1. alpha-Zr [P6₃/mmc, No. 194], at 4.5 GPa: PET-OMAD-S (machine-learned potential) volume 21.4 Å³ per atom; vs experimental value: Zr (P63/mmc) at ambient pressure: volume 23.28 Å³/atom (diffraction)
2. rhombohedral RbScS₂ [R3̄m, No. 166]: PBEsol volume 23.5 Å³ per atom; vs experimental value: volume 23.98 Å³/atom (293 K, diffraction)
3. trigonal TiMo₂ [P3̄m1, No. 164]: LDA volume 15.0 Å³ per atom
4. hexagonal Ni₃C [P6₃22, No. 182]: PBEsol volume 9.5 Å³ per atom
5. α-Ga, -0.5% uniaxial strain along [100]: revPBE+D3(BJ) volume 19.3 Å³ per atom; vs experimental value: unstrained Ga (Cmce): volume 19.47 Å³/atom (diffraction)
6. zinc-blende CdS [F-43m]: PET-MAD-S 1.6 (machine-learned potential) volume 25.4 Å³ per atom; vs experimental value: volume 24.81 Å³/atom (diffraction)
7. sellaite (MgF₂), at 9 GPa: PBEsol volume 10.1 Å³ per atom; vs experimental value: MgF2 (P42/mnm) at ambient pressure: volume 10.73 Å³/atom (diffraction)
8. alpha-CsHF₂ [I4/mcm, No. 140]: r2SCAN volume 18.2 Å³ per atom
9. rock salt NaBr: r2SCAN+D4 volume 25.8 Å³ per atom; vs experimental value: volume 26.64 Å³/atom (diffraction)
10. HfNbC2 [P4/mmm]: r2SCAN volume 11.8 Å³ per atom
11. rhombohedral CdZnTe₂ [R3m, No. 160]: PBE volume 32.6 Å³ per atom
12. cubic HfAg₂In [Fm3̄m, No. 225]: PET-OMAD-S (machine-learned potential) volume 18.6 Å³ per atom
13. GaAs, at 6 GPa: PBEsol volume 21.1 Å³ per atom; vs experimental value: GaAs (F-43m) at ambient pressure: volume 22.59 Å³/atom (diffraction)
14. CdTe: WC volume 33.9 Å³ per atom; vs experimental value: volume 34.01 Å³/atom (diffraction)
15. hexagonal ScAuGe [P6₃mc, No. 186]: PET-OMat-S (machine-learned potential) volume 19.0 Å³ per atom; vs experimental value: volume 18.34 Å³/atom (diffraction)
16. fluorite-type PtGa2 [Fm-3m]: r2SCAN volume 17.4 Å³ per atom; vs experimental value: volume 17.21 Å³/atom (diffraction)
17. W5Mo3 [R32]: EAM (force field) volume 16.6 Å³ per atom
18. CuPt-ordered In2PAs [R3m]: PBEsol volume 26.8 Å³ per atom
19. hexagonal NiS: r2SCAN volume 13.2 Å³ per atom; vs experimental value: volume 13.60 Å³/atom (diffraction)
20. rutile RuO₂, at 6 GPa: PET-OMAD-S (machine-learned potential) volume 10.1 Å³ per atom; vs experimental value: RuO2 (P42/mnm) at ambient pressure: volume 10.46 Å³/atom (diffraction)
21. ZnTe: PBEsol+D3(BJ) volume 27.7 Å³ per atom; vs experimental value: volume 28.22 Å³/atom (diffraction)
22. Ba2N [R-3m], at 0.5 GPa: r2SCAN volume 34.7 Å³ per atom; vs experimental value: Ba2N (R-3m) at ambient pressure: volume 35.03 Å³/atom (293 K, diffraction)
23. tetragonal InAlP₂ [P4̄m2, No. 115]: PET-OMAD-S (machine-learned potential) volume 22.8 Å³ per atom
24. rhombohedral AlBP₂ [R3m, No. 160], -1% biaxial strain in the (11-20) plane: MACE-MPA-0 (machine-learned potential) volume 15.9 Å³ per atom